DFT results

formula; space group; case; functional; remark; V/N [Å³/atom]; lab value
Ag2In2TeSe3; C2; -; MACE-MPA-0 (machine-learned potential); -; 30.6; -
B2NP; Pmn21; -; PET-MAD-S 1.6+D3(BJ) (machine-learned potential); -; 8.6; -
Mn2Ge; I4/mmm; -; HSE06; doubtful; 17.7; -
SiTe2; Ibam; (001)-plane biaxial strain: -0.75%; vdW-DF3-opt1; -; 32.4; -
InAlGa2Se6; Cm; -; r2SCAN; -; 23.8; -
Ge5SiN8; F-43m; -; r2SCAN; -; 9.6; -
GeSi3; I-42d; -1.5% uniaxial strain along [100]; LDA; -; 20.2; -
Ba2Ir; P63mc; -; optB88-vdW; doubtful: it relaxed to a cell whose proportions differ from the given one's by over 8%; 40.7; -
MoN; P63/mmc; under an applied pressure of 4.5 GPa; PET-OMat-S (machine-learned potential); -; 10.0; MoN (P63mc) at ambient pressure: volume = 10.01 Å³/atom (diffraction)
Tl2In3Cl2Br3; Cm; -; PET-MAD-S 1.6 (machine-learned potential); -; 34.8; -
NaKSeO4; I-4; -; r2SCAN; -; 20.4; -
WZr3C4; Amm2; -; r2SCAN+SOC; -; 15.4; -
In3AlBi4; Pm; -; r2SCAN; -; 36.9; -
Al2HfO5; Cmcm; -; PBEsol; -; 11.0; -
CdMnSn; P4/nmm; -; rVV10; not the ground state; 21.4; -
Cu3AgIn; Cm; under an applied pressure of 20 GPa; PBEsol; -; 12.7; -
HfTi3Ru2Pt2Sb4; C2; -; HSE06; -; 19.5; -
rock-salt CdSe; -; -; LDA; -; 21.5; CdSe (P63mc): volume = 28.05 Å³/atom (diffraction)
La2InGa3Al4; Amm2; uniaxially strained by -1.6% along [001]; r2SCAN; -; 21.2; -
Ga2AlBN4; P-42m; (001)-plane biaxial strain: +0.75%; MS2; -; 9.9; -
RbNaMgO2; C2/c; under an applied pressure of 10 GPa; r2SCAN; -; 13.9; -
B2AsSb; R3m; uniaxially strained by -1.5% along [1-100]; PET-MAD-S 1.6 (machine-learned potential); -; 15.7; -
Sn2Ge2SSe3; Pm; -; r2SCAN+rVV10; -; 24.8; -
ZrNiSi2; P4mm; -; HSE06; -; 15.0; -